ordered Mo₀.₂₅W₀.₇₅ [Fm3̄m, #225], biaxial ε∥ = +1%, (001) plane by EAM (force field) => cell volume per atom 16.1 Å3/atom
Sn3PbS2Se2, sheet, -1.5% biaxial strain in its plane by PBEsol => strain energy 4.249 meV per atom, mean normal membrane stress (tension positive) -1.019 N/m
NaFeH4 [Cmmm] by rev-vdW-DF2 => DOS within ~0.2 eV of EF 0.510 states/eV per atom, spin polarisation in the vicinity of the Fermi level -87.71 %, largest local spin magnetic moment μ_spin 1.840 μ_B
selenium (Se) [R3̄, #148] by rev-vdW-DF2 => calculated minimum direct band gap 0.995 eV; vs experiment: Se (P3221): smallest direct gap 1.95 eV (at an unstated temperature)